First-principles data

Q: What does r²SCAN give for the (01-12) surface of LaSc(BO3)2 in R-3, #148?
A: The surface energy γ is 0.82 J/m2.

Q: What does r²SCAN give for Mn5Fe3Si16 in P4/mmm?
A: The E_f is -0.21 eV atom⁻¹.

Q: What does HSE06 give for K2PdH6 in Fm-3m, #225?
A: The computed Eg (direct) is 4.50 eV.

Q: What does PBEsol give for TiW in Fd-3m, #227?
A: The mean atomic volume is 15.7 A^3/atom.

Q: What does r2SCAN+rVV10 give for TlGeTe2 in P2_1/c, #14?
A: The mean atomic volume is 35.2 A^3/atom.

Task: estimate the r²SCAN result for TiMoB4 in P6/mmm, #191.
Answer: bulk modulus B 289 GPa

Q: What does r²SCAN give for ZnIn4P4Te in R3m, #160?
A: The D_calc is 4.85 g cm⁻³, the decomposition energy ΔEd (compound minus competing phases) is 76 meV/atom and the cohesion energy is 3.03 eV atom⁻¹.

Q: What does r²SCAN give for MgAs2O6 in P-31m, #162?
A: The percentage of the positive CTE contribution offset by negative-Grüneisen modes at 300 K (r2SCAN) is 0.00 % and the r2SCAN full-QHA average linear CTE at 300 K is 8.6 ppm/°C.

Task: estimate the r²SCAN result for CaBeSiO4 in Cc, #9.
Answer: D_calc 3.05 g cm⁻³, decomposition energy ΔEd (compound minus competing phases) 19 meV/atom and cohesion energy 6.31 eV atom⁻¹

Q: What does r2SCAN+rVV10 give for LaYIn2Bi2Sb2 in Pm?
A: The D_calc is 7.93 g cm⁻³, the cohesion energy is 3.77 eV atom⁻¹ and the N(EF) is 0.242 per eV per atom.

Task: estimate the r2SCAN+rVV10 result for YBiO3 in P4/nmm.
Answer: E_f -2.60 eV atom⁻¹

Task: estimate the HSE06 result for Tl2CaS2 in R-3m.
Answer: computed VBM–CBM gap 1.64 eV

Task: estimate the r²SCAN result for the (012) surface of TaNiOs in Pnma, #62 (no spin).
Answer: work function Φ 4.54 eV

Experiment gives CuFeO2 (R-3m) a saturation moment per atom of 1.25 μB (delafossite, rhombohedral, powder, in a saturating field, 8 K, pulsed-field magnetization).
Task: estimate the r2SCAN+U+rVV10 result for 3R-CuFeO2.
Answer: net magnetization 0.00 μB/atom

Q: What does the Boltzmann equation for a metal (r2SCAN, scaled by Ziman's formula, with PBEsol's spin-orbit correction) give for HfTiCuAl5 in Pmm2, #25 (spin-orbit: if heavy)?
A: The electrical resistivity due to phonon scattering at 77 K in the Ziman approximation, using r2SCAN with any correction for spin-orbit interaction is 0.88 μΩ·cm.

Q: What does r²SCAN give for Nb2FeCo3Sb3 in Imm2?
A: The computed Eg (direct) is 0.23 eV.